{"compound": "orthorhombic ordered Mg0.2Cd0.2Zn0.6Se", "space_group": "Imm2", "method": "r²SCAN+rVV10", "hole conductivity effective mass (directional harmonic mean) [m0]": 0.350}
{"compound": "InAl3As2SbP", "space_group": "Pm", "method": "DFT-LDA", "hole conductivity effective mass (directional harmonic mean) [m0]": 0.179}
{"compound": "monoclinic YClIBr", "space_group": "C2", "method": "r²SCAN+D3(BJ)", "remark": "doubtful", "hole conductivity effective mass (directional harmonic mean) [m0]": 1.365}
{"compound": "monoclinic Na2CaCd2Te4", "space_group": "C2/m", "method": "DFT (PBEsol)", "hole conductivity effective mass (directional harmonic mean) [m0]": 0.400}
{"compound": "orthorhombic ordered Ga0.75Al0.25As0.5Sb0.5", "space_group": "Cmm2", "method": "r2SCAN meta-GGA", "hole conductivity effective mass (directional harmonic mean) [m0]": 0.116}
{"compound": "triclinic ordered CaZn1.5Cd0.5Se2Te", "space_group": "P1", "method": "r2SCAN meta-GGA", "hole conductivity effective mass (directional harmonic mean) [m0]": 0.361}
{"compound": "tetragonal CdGa2S4", "space_group": "P-42m", "method": "DFT-LDA", "remark": "doubtful", "hole conductivity effective mass (directional harmonic mean) [m0]": 0.798, "measured": "CdGa2S4 (I-4): hole mass = 0.59 m_e (single crystal, 10 K, analysis of measured exciton spectra)"}
{"compound": "LaYV2O8", "space_group": "I-4", "method": "SOGGA", "hole conductivity effective mass (directional harmonic mean) [m0]": 2.113, "max. Γ phonon freq. (computed cell) [cm⁻¹]": 833.6}
{"compound": "Sr2WCO6", "space_group": "P-1", "method": "DFT (PBEsol)", "remark": "doubtful", "hole conductivity effective mass (directional harmonic mean) [m0]": 0.314, "VRH shear modulus G [GPa]": 45.55, "E_VRH [GPa]": 122.9, "VRH Poisson's ratio": 0.349, "speed of sound (longitudinal, polycrystalline) [km s⁻¹]": 5.489, "aggregate shear-wave velocity VS [km s⁻¹]": 2.643}
{"compound": "orthorhombic HgZn2Te3", "space_group": "C2221", "method": "LMBJ", "hole conductivity effective mass (directional harmonic mean) [m0]": 0.286}
{"compound": "monoclinic ordered Cu2SiS2Te0.5Se0.5", "space_group": "Cm", "method": "PBEsol+D3(BJ)", "remark": "doubtful", "hole conductivity effective mass (directional harmonic mean) [m0]": 0.316}
{"compound": "Na2Li2SrP2", "space_group": "R-3m", "method": "AK13", "remark": "doubtful", "hole conductivity effective mass (directional harmonic mean) [m0]": 0.766}
{"compound": "triclinic TlGaCl5F", "space_group": "P1", "method": "r²SCAN+D3(BJ)-ATM", "remark": "doubtful", "hole conductivity effective mass (directional harmonic mean) [m0]": 2.224}
{"compound": "monoclinic BaAu2SnTe2Se2", "space_group": "C2", "method": "optB88-vdW", "hole conductivity effective mass (directional harmonic mean) [m0]": 0.666}
{"compound": "monoclinic Lu2Zr2O7", "space_group": "C2/m", "method": "r2SCAN meta-GGA", "hole conductivity effective mass (directional harmonic mean) [m0]": 2.027}
{"compound": "cubic CsRbZnTe", "space_group": "F-43m", "method": "DFT (PBEsol)", "hole conductivity effective mass (directional harmonic mean) [m0]": 0.791, "VRH shear modulus G [GPa]": 6.95, "E_VRH [GPa]": 17.87, "single-crystal elastic constant C11 [GPa]": 18.75, "single-crystal elastic constant C12 [GPa]": 11.52}
{"compound": "rhombohedral ordered Sc0.5In0.25Al0.25N", "space_group": "R3m", "method": "vdW-DF3-opt2", "hole conductivity effective mass (directional harmonic mean) [m0]": 0.616}
{"compound": "monoclinic HfZrN2Se", "space_group": "C2/m", "method": "DFT (PBEsol)", "hole conductivity effective mass (directional harmonic mean) [m0]": 0.390, "VRH shear modulus G [GPa]": 84.46, "E_VRH [GPa]": 216.3, "max. Γ phonon freq. (computed cell) [cm⁻¹]": 671.8, "energy relative to the composition-weighted average of Hf2N2Se and Zr2N2Se in their P-3m1 forms [meV per atom]": 0.102, "VRH Poisson's ratio": 0.280}
{"compound": "orthorhombic BaAg2SiSe2S2", "space_group": "Fmm2", "method": "MS1", "hole conductivity effective mass (directional harmonic mean) [m0]": 0.517}
{"compound": "rhombohedral LaGaSe2", "space_group": "R-3m", "method": "r2SCAN meta-GGA", "hole conductivity effective mass (directional harmonic mean) [m0]": 0.293}
{"compound": "tetragonal LaBiO2S", "space_group": "I4mm", "method": "r2SCAN meta-GGA", "hole conductivity effective mass (directional harmonic mean) [m0]": 1.628}
{"compound": "cubic MgBe3Se4", "space_group": "P-43m", "method": "DFT (PBEsol)", "hole conductivity effective mass (directional harmonic mean) [m0]": 0.429, "VRH shear modulus G [GPa]": 34.30, "E_VRH [GPa]": 88.35, "max. Γ phonon freq. (computed cell) [cm⁻¹]": 540.3, "energy relative to the composition-weighted average of MgSe and BeSe in their F-43m forms [meV per atom]": 72.64, "VRH Poisson's ratio": 0.288}
{"compound": "rhombohedral RbOsF6", "space_group": "R-3m", "method": "DFT (PBEsol)", "remark": "doubtful", "hole conductivity effective mass (directional harmonic mean) [m0]": 7.300}
{"compound": "orthorhombic Rb2AuAs", "space_group": "Cmcm", "method": "AK13", "hole conductivity effective mass (directional harmonic mean) [m0]": 2.425}
{"compound": "monoclinic SrBiBS4", "space_group": "C2/m", "method": "r2SCAN meta-GGA", "hole conductivity effective mass (directional harmonic mean) [m0]": 0.645}
{"compound": "trigonal ordered Mg0.25Cd0.25Zn0.5Se", "space_group": "P3m1", "method": "r²SCAN+D3(BJ)", "hole conductivity effective mass (directional harmonic mean) [m0]": 0.427}
{"compound": "monoclinic YInI4", "space_group": "C2/m", "method": "r²SCAN+rVV10", "hole conductivity effective mass (directional harmonic mean) [m0]": 0.458}
{"compound": "tetragonal Li2ZnBr4", "space_group": "I-4", "method": "DFT-LDA", "hole conductivity effective mass (directional harmonic mean) [m0]": 0.810}
{"compound": "tetragonal CdTl2SiSe4", "space_group": "I-42m", "method": "r2SCAN meta-GGA", "hole conductivity effective mass (directional harmonic mean) [m0]": 0.705}
{"compound": "MgLu2O4", "space_group": "Imma", "method": "BEEF-vdW", "remark": "doubtful", "hole conductivity effective mass (directional harmonic mean) [m0]": 2.089}
{"compound": "rhombohedral CdInPSe", "space_group": "R3m", "method": "DFT (PBEsol)", "hole conductivity effective mass (directional harmonic mean) [m0]": 0.111, "VRH shear modulus G [GPa]": 23.24, "E_VRH [GPa]": 61.62, "single-crystal elastic constant C11 [GPa]": 95.24, "single-crystal elastic constant C12 [GPa]": 41.95}
{"compound": "CsRbCa2Sb2", "space_group": "P4mm", "method": "v2-sregTM", "remark": "doubtful", "hole conductivity effective mass (directional harmonic mean) [m0]": 2.699}